First-principles data

1. Li1 O8 Sb3 (P2₁/c, #14): r2SCAN atomic volume 11 A^3/atom [measured: volume 11.20 Å³/atom (diffraction)]
2. titanium ruthenium oxide TiRuO₄ (Cmmm, #65): SCAN highest magnetic moment on any atom 1.03 μ_B, magnetic polarization J 0.00 T, energetic preference for ferromagnetism over the lowest-lying alternative ordering -96 meV per magnetic atom
3. In1 S1 Sb1 (C2/m, #12): HSE06 computed minimum direct energy gap 1.88 eV
4. nickel palladium oxide NiPd₃O₄ (Cmmm, #65): r2SCAN+U atomic volume 12 A^3/atom
5. MoCoB (Pnma), start: r²SCAN: G0W0@r2SCAN hot-electron lifetime at 2 eV (G0W0) 6.5 fs, G0W0 electron inelastic mean free path at 2 eV 1.5 nm, G0W0 hole lifetime at 2 eV 4.8 fs, inelastic mean free path (IMFP) of 2 eV holes from G₀W₀ 0.9 nm, G0W0 electron inelastic mean free path at 5 eV 0.5 nm
6. Al1 P1 Se4 (I4̄, #82): r2SCAN ΔHf -0.5 eV per atom
7. La2 N4 Nb1 O2 Ta1 (P1, #1): r2SCAN density 7.94 g/cc, decomposition energy ΔEd (compound minus competing phases) 10 meV per atom, energy of cohesion 6.89 eV per atom
8. sulfuryl chloride (Fdd2, #43): optB86b-vdW atomic volume 21 A^3/atom
9. spinel magnesium chromite, temperature: 300, mass of: Cr, mass: 27.0: Boltzmann equation in r2SCAN, with Cr's mass set to 27 (remark: without scattering by spins) directionally averaged κL at 300 K from the r2SCAN phonon BTE with one element's mass altered 62.70 W m⁻¹ K⁻¹, largest principal value of the r2SCAN BTE lattice thermal conductivity tensor at 300 K with the mass of one element artificially altered 62.70 W m⁻¹ K⁻¹, κ_lat along the lowest-conductivity axis (T = 300 K, BTE, r²SCAN, mass of one atomic species changed) 62.70 W m⁻¹ K⁻¹, lattice thermal conductivity anisotropy κ_max/κ_min at 300 K with one element's mass changed (BTE, r2SCAN) 1.00, direction-averaged κL at 300 K without isotope scattering (r2SCAN phonon BTE, modified atomic mass for one element) 64.32 W m⁻¹ K⁻¹, κL along a at 300 K (BTE, r2SCAN, one element's mass modified) 62.70 W m⁻¹ K⁻¹
10. La2 Mg1 O6 Si1 (R3̄, #148): DD-r2SCANH with spin-orbit coupling offset of the lowest direct gap above the band gap computed with DD-r²SCANH 0.16 eV
11. magnesium osmium technetium oxide Mg₂OsTcO₆ (R3, #146): r2SCAN net magnetization 0.1 μB per atom
12. B2 Hf2 N1 (R3̄m, #166): r2SCAN G-modulus 214 GPa, Young's modulus 507 GPa
13. BeSeO4 (I-4), temperature: 300: HSE06 lattice thermal conductivity (LTC) along the highest-LTC direction, HSE06-BTE, 300 K 16.24 W m⁻¹ K⁻¹, direction-averaged LTC in the isotopically pure limit at 300 K (phonon BTE at the HSE06 level) 14.75 W m⁻¹ K⁻¹, 4ph share of the total scattering rate of heat-carrying phonons at 300 K (HSE06 phonon BTE) 28.1 %, MFP below which phonons contribute 50% of κ_lat at 300 K (HSE06, BTE) 28.8 nm, a-axis lattice thermal conductivity at 300 K (BTE, HSE06) 16.24 W m⁻¹ K⁻¹, κL along b at 300 K (BTE, HSE06) 16.24 W m⁻¹ K⁻¹
14. tungsten molybdenum fluoride WMoF₆ (R3̄, #148), temperature: 300: Boltzmann equation in r2SCAN+U+rVV10 (remark: without scattering by spins) orientation-averaged phonon thermal conductivity at 300 K calculated with vdW-corrected r²SCAN+U 6.3 W m⁻¹ K⁻¹, r2SCAN+U BTE phonon thermal conductivity κph in the direction of poorest heat conduction at 300 K 5.28 W m⁻¹ K⁻¹, lattice thermal conductivity anisotropy κ_max/κ_min at 300 K (r2SCAN+U, BTE) 1.61
15. TiGeWO6 (Cmmm): r2SCANh atomic volume 10 A^3/atom
16. tin tantalum oxide Sn₃TaO₈ (Immm, #71): r2SCAN B0 183 GPa
17. scandium tantalum oxide ScTa₃O₆ (P6₃22, #182), temperature: 300: Boltzmann equation in the hybrid HSE06 orientation-averaged phonon thermal conductivity at 300 K calculated with the HSE06 hybrid functional 34.5 W m⁻¹ K⁻¹, lattice contribution to the thermal conductivity at 300 K, minimized over direction (Boltzmann equation, HSE06 hybrid functional) 9.03 W m⁻¹ K⁻¹, lattice thermal conductivity anisotropy ratio κ_max/κ_min at 300 K (BTE, HSE06) 5.24, average phonon linewidth as a percentage of frequency at 300 K from a BTE calculation at the HSE06 level 0.67 %, ratio of coherences' conductivity κC to total lattice thermal conductivity at 300 K (Boltzmann equation, HSE06) 1.03 %
18. O5 Si1 Ti2 (I4₁/amd, #141): r2SCAN atomic volume 12 A^3/atom
19. Ag1 Cs4 O4 P1 (P2₁/c, #14), carriers: holes: HSE06 with spin-orbit coupling where it matters, averaged at 300 K, over all directions direction-averaged hole mass from HSE06 3.21 m₀
20. sodium iodate (R3c, #161): r2SCAN optical dielectric constant 3.36, lowest zone-center optical phonon frequency 93 cm⁻¹, frequency of the highest optical mode at the Γ point (LO–TO splitting included) 817 cm⁻¹, mean polar phonon frequency 175 cm⁻¹
21. magnesium zinc oxide MgZnO₂ (P3m1, #156), temperature: 300, grain: 20: Boltzmann equation in PET-MAD, on a structure that the potential relaxed and DFT didn't average lattice thermal conductivity at 300 K for a grain size of 20 nm (BTE, machine-learning potential) 12.37 W m⁻¹ K⁻¹
22. Ge3 S8 Si1 (I4̄, #82): optB86b-vdW ΔHf -0.4 eV per atom
23. zinc beryllium telluride ZnBeTe₂ (R3m, #160), temperature: 300: HSE06 lattice thermal conductivity (LTC) along the highest-LTC direction, HSE06-BTE, 300 K 22.66 W m⁻¹ K⁻¹, direction-averaged LTC in the isotopically pure limit at 300 K (phonon BTE at the HSE06 level) 23.27 W m⁻¹ K⁻¹, 4ph share of the total scattering rate of heat-carrying phonons at 300 K (HSE06 phonon BTE) 11.3 %, MFP below which phonons contribute 50% of κ_lat at 300 K (HSE06, BTE) 206.1 nm, a-axis lattice thermal conductivity at 300 K (BTE, HSE06) 22.66 W m⁻¹ K⁻¹, κL along b at 300 K (BTE, HSE06) 22.66 W m⁻¹ K⁻¹
24. Ga6 N5 O1 (P3m1, #156): PBEsol B0 166 GPa
25. LuS2 (Immm): r2SCAN net magnetization 0.0 μB per atom
26. C1 N1 Ti2 (I4₁/amd, #141): r2SCAN electrical resistivity due to phonon scattering at 300 K in the direction of highest conductivity, calculated with r²SCAN 12.63 μΩ-cm, resistivity anisotropy ρ_max/ρ_min (r2SCAN) 1.70, phonon contribution to the resistivity at 77 K (Ziman formula, r2SCAN meta-GGA) 0.68 μΩ-cm, phonon-limited (1/ρ)(dρ/dT) at T = 300 K from r2SCAN 0.502 % per K, Drude mean free time of electrons at 300 K from the r2SCAN functional 10.7 fs, ħω_p (r²SCAN) 5.58 eV
27. MnP-type nickel germanide(111) slab, spin-unpolarized: r2SCAN surface formation energy 1.4 J m⁻²
28. potassium sodium lithium arsenide KNaLiAs (R3m, #160), temperature: 300: Boltzmann equation in PET-MAD, on a structure that the potential relaxed and DFT didn't average κL at 300 K (MLIP, BTE) 1.61 W m⁻¹ K⁻¹, MLIP-BTE lattice thermal conductivity κL in the best-conducting direction at 300 K 2.00 W m⁻¹ K⁻¹, lowest directional lattice thermal conductivity at 300 K from the Boltzmann transport equation with a machine-learning interatomic potential 0.82 W m⁻¹ K⁻¹, κL,max/κL,min at 300 K (MLIP, BTE) 2.44, average lattice thermal conductivity without isotope scattering at 300 K from the Boltzmann transport equation with a machine-learned interatomic potential 1.62 W m⁻¹ K⁻¹, average phonon linewidth as a percentage of frequency at 300 K from a BTE calculation with a machine learning potential (MLP) 3.93 %
29. Nb₂Ni intermetallic (P4₂/mnm, #136), (111)-oriented surface: r2SCAN surface formation energy 2.5 J m⁻²
30. titanium niobium molybdenum nitride TiNbMo₂N₂ (P4mm, #99), spin-orbit: if heavy: phonons alone in r2SCAN, at 300 K resistivity due to phonon scattering at 300 K, calculated with the r2SCAN functional and any correction for spin-orbit interaction 19.14 μΩ-cm, r2SCAN electron mean free path at 300 K, including any spin-orbit correction 8.0 nm
31. N2 P1 Sm1 (Pmmn, #59): r2SCAN ΔHf -1.2 eV per atom
32. tantalum vanadium boride TaV₃B₆ (Amm2, #38), (017)-oriented surface: r2SCAN surface formation energy 2.9 J m⁻²